In the lab, Be3N2 (Ia-3) shows a band gap of 3.8 eV (film, ellipsometry).
Q: What does HSE06 give for Be3N2 [Ia-3]?
A: The calculated Eg (direct) is 4.57 eV.

Measurements on TlI (Cmcm) find a band gap of 2.87 eV (single crystal, 2 K, polarised reflectance).
Task: estimate the PBE result for thallous iodide (TlI) [No. 216].
Answer: calculated Eg (direct) 2.84 eV

Q: What does r²SCAN+U give for CrCoZnO4 [No. 115]?
A: The calculated Eg (direct) is 2.19 eV.

Task: estimate the HSE06 result for Ti2TaO6Br [Cmcm].
Answer: calculated Eg (direct) 2.05 eV

Task: estimate the HSE06 result for NaRbCsAs7 [No. 1].
Answer: calculated Eg (direct) 1.88 eV

Q: What does HSE06 give for calcium acetylide-II?
A: The calculated Eg (direct) is 4.03 eV.

Q: What does HSE06 give for Lu2RbF7 [No. 176]?
A: The calculated Eg (direct) is 9.17 eV.

Task: estimate the PBE result for Gd7O3N5 [No. 160].
Answer: calculated Eg (direct) 0.73 eV

Task: estimate the HSE06 result for metavariscite AlPO4·2H2O.
Answer: calculated Eg (direct) 7.64 eV

Task: estimate the HSE06 result for Na3LiGe2O6 [C2/m].
Answer: calculated Eg (direct) 5.68 eV

Task: estimate the HSE06 result for BaSrPb [Pnma].
Answer: calculated Eg (direct) 0.46 eV, crystal density 5.61 g/cc and decomposition energy ΔEd (compound minus competing phases) -20 meV atom⁻¹

Experiment gives GeO2 (rutile, P42/mnm) a band gap of 4.68 eV (10 K, optical absorption).
Task: estimate the PBE result for α-cristobalite germanium oxide [No. 92].
Answer: calculated Eg (direct) 3.25 eV

Task: estimate the HSE06 result for CuBeBSe3 [C222] (no spin).
Answer: calculated Eg (direct) 2.11 eV and crystal density 5.19 g/cc

Q: What does r²SCAN give for ReSnF8 [No. 123]?
A: The calculated Eg (direct) is 1.45 eV.

In experiments on HI (phase not stated), the density is 3.58 g/cm³ (corrected to 0 K).
Task: estimate the HSE06+D3 result for hydrogen iodide (HI) [No. 36].
Answer: calculated Eg (direct) 5.01 eV, crystal density 3.78 g/cc and decomposition energy ΔEd (compound minus competing phases) 9 meV atom⁻¹

Task: estimate the HSE06 result for LuHoO3 [No. 155] (remark: 4f levels left out).
Answer: calculated Eg (direct) 5.83 eV

As measured, RbI (rocksalt, Fm-3m) has a band gap of 6.1 eV.
Q: What does HSE06 give for CsCl-type rubidium iodide?
A: The calculated Eg (direct) is 4.69 eV.

Task: estimate the PBE result for half-Heusler magnesium silver antimonide.
Answer: calculated Eg (direct) 0.12 eV

Task: estimate the HSE06 result for PdAgLiI6 [No. 5].
Answer: calculated Eg (direct) 0.76 eV

Task: estimate the HSE06 result for BiSrK [No. 62].
Answer: calculated Eg (direct) 1.28 eV

Q: What does HSE06 give for TcReTe4 [No. 2]?
A: The calculated Eg (direct) is 0.99 eV.

Q: What does HSE06 give for TaKS3 [No. 62]?
A: The calculated Eg (direct) is 1.72 eV.

Task: estimate the HSE06 result for LiAu2P [I41/amd].
Answer: calculated Eg (direct) 1.74 eV

Q: What does HSE06 give for ZrBrCl [No. 62]?
A: The calculated Eg (direct) is 1.26 eV.

In the lab, Mg2BaSb2 (Al2CaSi2 type, P-3m1) shows a density of 4.47 g/cm³ (X-ray density).
Q: What does HSEsol give for Mg2BaSb2 [No. 139]?
A: The calculated Eg (direct) is 1.06 eV, the bandgap calculated with spin–orbit coupling (SOC) is 0.68 eV, the crystal density is 4.77 g/cc and the decomposition energy ΔEd (compound minus competing phases) is 40 meV atom⁻¹.

Q: What does r²SCAN+rVV10 give for NiHgCs2Cl6 [No. 225]?
A: The calculated Eg (direct) is 0.91 eV.

Q: What does r²SCAN+U give for CrNbV2O8 [Cm]?
A: The calculated Eg (direct) is 0.96 eV.

Task: estimate the HSE06 result for Ga2MgTe4 [No. 82].
Answer: calculated Eg (direct) 2.43 eV

Task: estimate the HSE06 result for RaBa3Ta2O9 [P-3m1].
Answer: calculated Eg (direct) 4.69 eV, crystal density 7.31 g/cc and decomposition energy ΔEd (compound minus competing phases) 50 meV atom⁻¹

In experiments on AgInSe2 (chalcopyrite, I-42d), the band gap is 1.24 eV.
Task: estimate the HSE06 result for orthorhombic silver indium diselenide.
Answer: calculated Eg (direct) 1.04 eV

Task: estimate the HSE06 result for TaInCa2O6 [No. 87].
Answer: calculated Eg (direct) 5.72 eV

Q: What does HSE06 give for RuP3 [No. 15]?
A: The calculated Eg (direct) is 1.78 eV, the crystal density is 5.36 g/cc and the decomposition energy ΔEd (compound minus competing phases) is 69 meV atom⁻¹.